hybrid DFT (HSE06) run on Mn16Cr7RhO32 (P-1) (remark: the magnetic order is undecided) finished: largest atomic moment = 4.03 μB, magnetisation = 0.06 T, lead of parallel spins over the best other order = -44 meV per magnetic atom
DFT (r2SCAN) run on Y3Cu2Ga (Cmcm, no. 63) finished: formation energy = -0.38 eV per atom
DFT (r2SCAN) run on cobalt rhodite (Fd-3m, no. 227) finished: largest atomic moment = 2.39 μB, magnetisation = 0.00 T, lead of parallel spins over the best other order = -10 meV per magnetic atom; vs experimental value: ordered moment 3.11 μB (for Co, at 4 K, by neutron diffraction, on a powder)
DFT (r2SCAN) run on LiSr2Ge3 (Fmmm, no. 69) finished: density = 4.43 g/cm³, energy above competing phases = -2 meV/atom, cohesive energy = 3.45 eV/atom, states at Fermi level = 0.18 per eV per atom